Simulation summary

Compound & Symmetry & System & Functional & Result & lab value \\
\hline
Cs2Ba2HfNb2O10 & Fmm2 & - & r²SCAN & enthalpy of formation -3.08 eV atom⁻¹ & - \\
Os4ZnAl6Si & P21 & - & an optimally tuned hybrid (PBE-based) & tuned SR EXX fraction 6.8 %; ⟨r²⟩ − ⟨r⟩² of the Wannier function used for tuning 2.58 Å² & - \\
CuNi2O4 & Fd-3m & - & r²SCAN & cell volume per atom 9.5 Å^3/atom & - \\
In31MoSe40S8 & P1 & - & r2SCAN+rVV10 & ρ_calc 5.86 g/cm³; formation energy ΔE_cp relative to the most competing phases 79 meV/atom; E_coh per atom 3.38 eV atom⁻¹; density of states at the Fermi level 0.00 per eV per atom & - \\
GaTi17O36 & I-4m2 & - & r²SCAN & ρ_calc 3.94 g/cm³; formation energy ΔE_cp relative to the most competing phases 32 meV/atom; E_coh per atom 6.61 eV atom⁻¹; density of states at the Fermi level 0.27 per eV per atom & - \\
TlVSiO5 & P3121 & - & r2SCAN+rVV10 & total magnetic moment per atom 0.00 Bohr magnetons per atom & - \\
Ca3MgSi4O12 & Ia-3 & - & HSE & calculated energy band gap 6.70 eV & - \\
potassium metasilicate & Cmce & - & r²SCAN & ρ_calc 2.72 g/cm³; formation energy ΔE_cp relative to the most competing phases -30 meV/atom; E_coh per atom 5.02 eV atom⁻¹ & K2SiO3 (orthorhombic): density 2.417 g/cm³ \\
Cu16ZnGa6ZrB8S32 & I-4 & - & r2SCANh & cell volume per atom 16.4 Å^3/atom & - \\
SrCd2As6O18 & R-3m & - & r2SCAN+rVV10 & ρ_calc 5.65 g/cm³; formation energy ΔE_cp relative to the most competing phases 15 meV/atom; E_coh per atom 4.38 eV atom⁻¹ & - \\
TiSiS & P4/nmm & - & GGA-PBEsol & bulk modulus B_0 145 GPa & - \\
K7AgV8Te8O48 & P-3 & - & r²SCAN & total magnetic moment per atom 0.00 Bohr magnetons per atom & - \\
HfAuGa & P-6m2 & - & r²SCAN & enthalpy of formation -0.57 eV atom⁻¹ & - \\
TiTa2C3 & Immm & dilute Cu solute & r²SCAN & ΔH_sol(Cu) 2.42 eV; Cu solution enthalpy at saturation 2.42 eV; volume change per Cu solute atom 8.3 Å^3; heat of solution at saturation minus that from the element 0.00 eV & - \\
Hf6Zr7AsN12 & P-6m2 & - & GGA-PBEsol & bulk modulus B_0 255 GPa & - \\
monoclinic perovskite bismuth scandate & - & - & an optimally tuned hybrid (PBE-based, with a spin-orbit correction) & offset of the lowest direct gap above the band gap, calculated with the optimally tuned hybrid 0.14 eV & - \\
BaNb8O14 & Pbam & helium interstitial defect (He(i)) & r²SCAN & binding energy (BE) of one additional He atom -1.16 eV; relaxation volume of one He interstitial 3.0 Å^3; change in the cell's net magnetic moment due to a single helium interstitial 0.00 μ_B & - \\
CdBe4Te5 & Cmc21 & - & an optimally tuned hybrid (PBE-based) & tuned SR EXX fraction 34.1 %; ⟨r²⟩ − ⟨r⟩² of the Wannier function used for tuning 3.29 Å² & - \\
Hf5Si3 & P63/mcm & - & r²SCAN & total magnetic moment per atom 0.00 Bohr magnetons per atom & - \\
HfTiGe2AsTe & P4/nmm & without spin polarization & r2SCAN+rVV10 & enthalpy of formation -0.70 eV atom⁻¹ & - \\
RbBiSe2 & P63/mmc & - & r2SCAN+rVV10 & total magnetic moment per atom 0.00 Bohr magnetons per atom & - \\
Ti8Os4Ir8Ge3Si5 & R3m & - & r²SCAN & ρ_calc 11.95 g/cm³; formation energy ΔE_cp relative to the most competing phases 15 meV/atom; E_coh per atom 6.62 eV atom⁻¹ & - \\
half-Heusler TiPtGe & F-43m & (111) surface & r²SCAN & surface formation energy 1.77 J m⁻² & - \\
melilite-type strontium magnesium disilicate & - & - & G0W0@r2SCAN & one-shot GW band gap 7.78 eV & optical gap 7.0 eV (roughly, between 10 K and room temperature, from the excitation spectra of Eu²⁺) \\